Calculations on MoTiSi2 in Pmc2_1 (NSP calculation) with r2SCAN yield a mean atomic volume of 14.2 Å3/atom. Calculations on Mo2ZnO7 in P1 with r2SCAN yield a mean atomic volume of 12.9 Å3/atom. With r2SCAN, we obtain for Ni2FeBa2N2 in Cmce a mean atomic volume of 19.9 Å3/atom. With r2SCAN, we obtain for MgAl2SiO6 in Pbca a mean atomic volume of 10.0 Å3/atom. Calculations on Al2FeTa in P-1 with r2SCAN yield a mean atomic volume of 14.5 Å3/atom. With HSE06, we obtain for V2GaInO6 in Pna2_1 a mean atomic volume of 11.2 Å3/atom. In the lab, Li3NbO4 (I23) shows a volume of 9.36 Å³/atom (diffraction). With r2SCAN, we obtain for lithium orthoniobate in C2/m a mean atomic volume of 10.7 Å3/atom. With r2SCAN, we obtain for WSr3P4 in P6_3 a mean atomic volume of 30.9 Å3/atom. With r2SCAN, we obtain for MnGeO4 in P2/c a mean atomic volume of 9.1 Å3/atom. With r2SCAN+rVV10, we obtain for Au2GeMoO6 in C222_1 a mean atomic volume of 13.7 Å3/atom. Calculations on AgInSe2O8 in C2/m with r2SCAN yield a mean atomic volume of 14.6 Å3/atom. Calculations on Ag2LiF6 in C2/c with r2SCAN yield a mean atomic volume of 12.8 Å3/atom. With r2SCAN+U, we obtain for TiW2O6 in Fdd2 a mean atomic volume of 12.6 Å3/atom. Calculations on CaGe8 in P6_3mc with r2SCAN yield a mean atomic volume of 23.1 Å3/atom. Experimentally, PtSc (Pm-3m) has a volume of 17.45 Å³/atom (diffraction). Calculations on CsCl-type PtSc with r2SCAN yield a mean atomic volume of 17.7 Å3/atom. With HSE06, we obtain for La4Fe6O15 in Cm a mean atomic volume of 13.7 Å3/atom.